Simulation summary

## Lu₄Sb₂BiAs in #166, R-3m ordered phase, 20% dissimilar pairs
PET-OMAD-S (machine-learned potential) results
remark: doubtful: it relaxed to a cell whose proportions differ from the given one's by over 8%
energy relative to the R-3m order with 40% unlike pairs: -0.234 meV/atom

## SnGe₂SeTe₂ in #8
r2SCAN results
computed smallest direct gap: 0.571 eV

## zinc cadmium vanadium nitride ZnCdVN₃ in #8
SevenNet-0+D3(BJ) (machine-learned potential) results
volume: 13 Å³/atom

## intermetallic V₄Cu in #69, at p = 12 GPa
r2SCAN results
bulk modulus: 234 GPa

## intermetallic La₂YMn₄Sn₄ in #71
r2SCAN results
remark: not the ground state
longest distance from Y to its first shell of neighbours: 3.262 Å

## lanthanum lutetium silicide LaLuSi₂ in #38
MS-B86bl results
density of states within about 0.2 eV of the Fermi level: 0.656 states/eV per atom
mean Fermi velocity: 3.380 10⁵ m/s

## ordered NiGe₀.₄Si₀.₆ in #10
PBEsol results
formation energy: -0.3 eV/atom

## TiMo₃SSe₇ in #8, at p = 4 GPa
GFN1-xTB (tight binding) results
volume: 18 Å³/atom

## omega-phase Ti, +1% [0001] uniaxial strain
HSE06 results
remark: doubtful: the average over energy may be far from the value at the Fermi level itself, and can even change the other way
density of states within about 0.2 eV of the Fermi level: 0.483 states/eV per atom

## potassium niobium oxide KNbO₃ in #221, at p = 12 GPa
WC results
volume: 12 Å³/atom
expt.: KNbO3 (P4mm) at ambient pressure: volume = 12.98 Å³/atom (diffraction)

## Po₂As₂Se in #166
PET-MAD-S 1.6+D3(BJ) (machine-learned potential) results
bulk modulus: 41 GPa

## manganese ruthenium rhodium germanide MnRuRhGe in #216, ε_biax = -1% in the (001) plane
LDA results
computed band gap: 0.0 eV

## intermetallic ZrVW in #74
rev-vdW-DF2 results
density of states within about 0.2 eV of the Fermi level: 1.161 states/eV per atom

## ordered In₀.₂₅Ga₀.₇₅P in #156, ε_biax = -2% in the (10-10) plane
HSEsol results
computed smallest direct gap: 1.440 eV

## strontium magnesium silver arsenide Sr₃Mg₂Ag₂As₄ in #164
HSE06 results
formation energy: -1.0 eV/atom

## tantalum gallium carbide Ta₂GaC in #166
PET-MAD-S 1.6 (machine-learned potential) results
remark: without LO-TO splitting
highest zone-center phonon frequency: 621 cm-1

## Mn₆SiGeC₂ in #121, ε_biax = +2% in the (001) plane
HSE06 results
remark: doubtful: it relaxed to a cell whose proportions differ from the given one's by over 8%
volume: 15 Å³/atom

## manganese cadmium germanide Mn₃CdGe₂ in #191
PBEsol results
elastic constant C44: 69.93 GPa
Poisson's ratio (Hill average): 0.260
longitudinal speed of sound in a polycrystal: 5.073 km/s
transverse speed of sound in a polycrystal: 2.888 km/s
elastic Debye temperature: 381.3 K

## 2H-ScCuO₂ in #194, -0.75% [0001] uniaxial strain
HSE06 results
mean transverse strain: 0.250 %

## SbBSe in #166, ε_biax = +4.5% in the (0001) plane
r²SCAN+rVV10 results
density of states within about 0.2 eV of the Fermi level: 0.150 states/eV per atom
energy relative to the unstrained cell: 38.58 meV/atom
mean in-plane stress, positive in tension: 6.604 GPa

## cubic Laves phase EuRh₂, ε_biax = -2.4% in the (001) plane
BEEF-vdW results
density of states within about 0.2 eV of the Fermi level: 2.628 states/eV per atom
spin polarisation near the Fermi level: 75.09 %
largest spin moment on one atom: 6.506 μB
energy relative to the unstrained cell: 11.74 meV/atom
mean in-plane stress, positive in tension: -4.129 GPa

## L12 VPd₃
PBEsol results
density of states within about 0.2 eV of the Fermi level: 1.160 states/eV per atom
spin polarisation near the Fermi level: 88.76 %
largest spin moment on one atom: 1.307 μB

## monoclinic benzene (C₆H₆)
r²SCAN+D4 results
computed band gap: 4.6 eV

## ordered Ba₀.₅Ca₀.₅O in #129
HSE06+BSE results
reflectance at 589 nm: 11.96 %
refractive index at 589 nm: 2.057

## Zn₄SSe₂Te in #25
PET-MAD-S 1.6 (machine-learned potential) results
bulk modulus: 59 GPa

## intermetallic FeRh₄AuGa₂ in #123
r2SCAN results
density of states within about 0.2 eV of the Fermi level: 0.485 states/eV per atom
spin polarisation near the Fermi level: -49.73 %
largest spin moment on one atom: 3.398 μB

## NaCu2VS4 in P-42m
r2SCAN results
formation energy: -0.9 eV/atom

## Ga₃B₅N₇P in #156
PBEsol results
volume: 9 Å³/atom

## lithium zirconium rhodium silicide LiZrRhSi in #216
HSE06 results
computed smallest direct gap: 2.656 eV
hole mass (harmonic mean over directions): 0.842 m_e
shear modulus (Hill average): 81.97 GPa
Young's modulus (Hill average): 210.1 GPa
elastic constant C11: 234.1 GPa
elastic constant C12: 123.3 GPa

## lead fluoride PbF₄ in #217
PET-OMAD-S+D3(BJ) (machine-learned potential) results
volume: 14 Å³/atom
expt.: PbF4 (I4/mmm): volume = 14.48 Å³/atom (diffraction)

## tin lead telluride Sn₃PbTe₄ in #221, at p = 6 GPa
LDA results
computed band gap: 0.0 eV

## cobalt platinum palladium silicide CoPtPd₂Si₅ in #156, uniaxially strained by +3% along [0001], zero transverse strain
HSEsol+SOC results
computed band gap: 0.0 eV